Task: estimate the r2SCAN result for cubic ordered In0.75Al0.25P [P-43m].
Answer: volume 24.3 Å³ per atom

Q: What does r2SCAN give for NiAs-type chromium monoantimonide?
A: The net moment is 0.00 μB per atom.

Task: estimate the r2SCAN result for the (010) surface of PrPt8P2 [C2/m].
Answer: surface energy 1.53 J/m²

Task: estimate the DD-RSH-CAM with spin-orbit coupling result for Lu2BeO4 [Pnma].
Answer: calculated excess of the least direct gap over the band gap by DD-RSH-CAM 0.00 eV

Experiment gives ZnSiAs2 (I-42d) a thermal conductivity of 14 W/(m K) (300 K).
Task: estimate the Boltzmann equation in the hybrid HSE06 result for chalcopyrite zinc silicon diarsenide [I-42d].
Answer: share of the lattice thermal conductivity that is tunnelling between modes at 300 K by the Boltzmann equation in HSE06 0.76 %, ratio of the best direction's lattice thermal conductivity to the worst's at 300 K by the Boltzmann equation in HSE06 1.03, lattice thermal conductivity in its worst direction at 300 K by the Boltzmann equation in HSE06 20.70 W/(m K), mean width of the phonons, as a share of their frequency, in HSE06 at 300 K 0.5 % and mean lattice thermal conductivity at 300 K by the Boltzmann equation in HSE06 21.06 W/(m K)

Q: What does r2SCAN give for rhombohedral TlNiAsO4 [R-3]?
A: The energy of formation is -1.28 eV per atom.

Task: estimate the r2SCAN result for rhombohedral ordered Zr0.5Ti0.5N [R-3m].
Answer: bulk modulus 270 GPa

Measurements on TbCuS2 (P21/c) find a volume of 18.56 Å³/atom (diffraction).
Q: What does r2SCAN give for monoclinic TbCuS2 [P2_1/c]?
A: The volume is 18.6 Å³ per atom.

Q: What does r2SCAN give for tetragonal FeCo8 [I4/mmm]?
A: The volume is 11.0 Å³ per atom.

Task: estimate the r2SCAN result for the (101) surface of TaNiGe [Pnma] (no spin).
Answer: work function 4.70 eV

Task: estimate the r2SCAN result for the (121) surface of Er2GeSi2 [Immm].
Answer: work function 3.47 eV

Task: estimate the r2SCAN result for ZrTa2C3 [Immm].
Answer: plasma energy in r2SCAN 6.79 eV, resistivity at 300 K of a square wire 8 nm wide in r2SCAN 26.6 μΩ cm, phonon-limited resistivity at 77 K by Ziman's formula in r2SCAN 2.69 μΩ cm, Drude lifetime of the electrons at 300 K in r2SCAN 5.4 fs, rise of the phonon-limited resistivity with temperature at 300 K in r2SCAN 0.418 % per K and ratio of the highest to the lowest resistivity by direction in r2SCAN 1.13

Task: estimate the r2SCAN result for rhombohedral Mn2FeTaO6 [R3].
Answer: volume 11.1 Å³ per atom

Task: estimate the r2SCAN+U result for trigonal KNiIO6 (potassium nickel(IV) periodate) [P312].
Answer: net moment 0.00 μB per atom

Q: What does r2SCAN give for orthorhombic TiTe (titanium(II) telluride) [Pnma]?
A: The largest atomic moment is 1.07 μB, the magnetisation is 0.00 T, the size of the spin polarisation at Fermi level is 0.00 % and the lead of parallel spins over the best other order is -32 meV per magnetic atom.

Task: estimate the r2SCAN result for rhombohedral Pd4Ag3 [R-3m].
Answer: bulk modulus 148 GPa

Task: estimate the r2SCAN+rVV10, from the elastic constants result for orthorhombic Ga5As3Te3 [Pmm2].
Answer: longitudinal sound speed of a polycrystal 4.17 km/s, shear sound speed of a polycrystal 2.44 km/s and Debye temperature from the elastic constants 269 K

Q: What does r2SCAN give for tetragonal BaPd4Ag8 [I4/mmm]?
A: The net moment is 0.00 μB per atom.

Q: What does r2SCAN+rVV10 give for Co3PtTe8 [C2/m]?
A: The shear modulus is 23 GPa and the Young's modulus is 61 GPa.

Experimentally, TlCdF3 (Pm-3m) has a bulk modulus of 60.93 GPa (perovskite (cubic), 298 K, adiabatic, Brillouin scattering).
Task: estimate the r2SCAN result for TlCdF3 [Pm-3m].
Answer: bulk modulus 70 GPa

Q: What does r2SCAN give for the tetragonal Hf3P(001) surface [P4_2/n]?
A: The surface energy is 2.06 J/m².

Q: What does r2SCAN give for the (210) surface of RhIrIn2 [Fm-3m]?
A: The surface energy is 1.46 J/m².

Task: estimate the LDA result for monoclinic Ba3CaPd [Cm].
Answer: bulk modulus 15 GPa

Task: estimate the r2SCANh result for Bi2Te2O5(TeO3)2 [P21/c].
Answer: net moment 0.00 μB per atom